DFT results

Ti4Al2CN (P-3m1), +1.5% biaxial strain in the (0001) plane by SCAN → DOS within ~0.2 eV of EF 0.418 states/eV per atom
Ga3YN4 (Pm-3m) by r2SCAN → bulk modulus B0 190 GPa
sulphotsumoite (Bi3Te2S) by PBE+D3(BJ) → modulus of rigidity (Hill average) 22.29 GPa, VRH-averaged elastic modulus E 56.23 GPa, C11 79.56 GPa, C12 24.30 GPa, C13 27.83 GPa, C33 45.63 GPa
Ru (Im-3m) by LDA → cell volume per atom 13.6 A^3/atom [measured: Ru (P63/mmc): volume = 13.57 Å³/atom (diffraction)]
CdSnAs2 (R-3m) by PBE+D2 → DOS within ~0.2 eV of EF 0.532 states/eV per atom, avg. Fermi velocity vF 7.916 10⁵ m/s, total energy with respect to the I-42d structure 7.30 meV atom⁻¹
Ti2GaTlS6 (Pmm2) by LDA → theoretical band gap 0.00 eV
WReS2Te2 (P-6m2) by PBE+D3(BJ) → cell volume per atom 20.8 A^3/atom
Bi2Te2Se, nanosheet, biaxially strained in plane by +1% by MS2 (remark: doubtful) → IP 6.10 eV
ordered InAs0.5P0.5 (P-4m2), +1% uniaxial deformation along [001] by PET-OMAD-S (machine-learned potential) → cell volume per atom 26.9 A^3/atom
L12 Ni3Cu, at 4 gigapascals by r2SCAN → avg. Fermi velocity vF 3.569 10⁵ m/s, largest local magnetic moment (spin contribution) 0.605 Bohr magnetons
4H-silicon carbide, -3% (0001) biaxial strain by PBE → effective mass of electrons 0.34 m_e [measured: unstrained SiC (4H, P63mc): electron mass = 0.36 m_e (300 K)]
M-type LuTaO4 (C2/c) by vdW-DF-cx (remark: doubtful: it includes the strain energy of another functional's geometry) → total energy with respect to the P-4m2 structure -163.5 meV atom⁻¹